Computed values

| Formula | Symmetry | Case | Functional | Remark | Result | experiment |
|---|---|---|---|---|---|---|
| CoRuTa₆ | Pm3̄ | - | optB86b-vdW | - | near-Fermi-level density of states (DOS, window half-width ≈ 0.2 eV) 0.705 states/eV per atom | - |
| GaHfScZn | F4̄3m | - | PET-OMAD-S (machine-learned potential) | - | ΔEf -0.42 eV per atom | - |
| CGe₄Pb | P3m1 | - | PET-MAD-S 1.6 (machine-learned potential) | - | shear modulus (VRH average) 12.68 GPa; Young's modulus (Voigt–Reuss–Hill average) 34.06 GPa; single-crystal elastic constant C11 86.54 GPa; single-crystal elastic constant C12 44.37 GPa; single-crystal elastic constant C13 10.67 GPa; single-crystal elastic constant C33 48.33 GPa | - |
| half-Heusler RhSnTa | - | - | r²SCAN | - | wavenumber of the lowest-lying optical phonon at the Brillouin zone centre (negative if imaginary) 162.0 cm⁻¹; directionally averaged lattice thermal conductivity κL at 300 K 19.21 W/(m K); κl,avg (300 K, no isotope scattering) 19.60 W/(m K) | - |
| InSe₂Y | R3̄m | - | SCAN | - | theoretical E_gap 1.07 eV | - |
| Cd₃PbS₃Se | Cm | - | LAK | doubtful | directionally averaged hole effective mass (harmonic mean) 1.060 m_e | - |
| Cr₃Ru | Immm | - | DFT-LDA | - | near-Fermi-level density of states (DOS, window half-width ≈ 0.2 eV) 1.156 states/eV per atom; mean carrier speed at the Fermi energy 3.205 10⁵ m/s | - |
| Ba3CaSe4 | P4/mmm | -3% uniaxial strain along [110] | GGA-PBEsol | - | mean atomic volume 32.3 Å3/atom | - |
| Nb₂Pd | I4/mcm | -2.4% (001) biaxial strain | optPBE-vdW | without LO-TO splitting | highest phonon wavenumber at q = 0 (without LO–TO splitting) 277 cm⁻¹ | - |
| Bi₂Te₃ | R3m | - | PET-MAD-S 1.6+D3(BJ) (machine-learned potential) | - | mean atomic volume 35.2 Å3/atom | Bi2Te3 (R-3m): volume 33.95 Å³/atom (diffraction) |
| MoRh₂ | Cmcm | using the MoPd₂ cell parameters | r²SCAN | - | near-Fermi-level density of states (DOS, window half-width ≈ 0.2 eV) 0.929 states/eV per atom; polarization-averaged intraband plasma energy 4.707 eV; directionally averaged resistivity–mean free path product 9.072 10⁻¹⁶ Ω m² | - |
| Cd₂Hg₂Se₅Zn | Cm | +1.5% biaxial strain parallel to (001), zero out-of-plane strain | r²SCAN | - | wavenumber of the lowest-lying optical phonon at the Brillouin zone centre (negative if imaginary) 22.27 cm⁻¹ | - |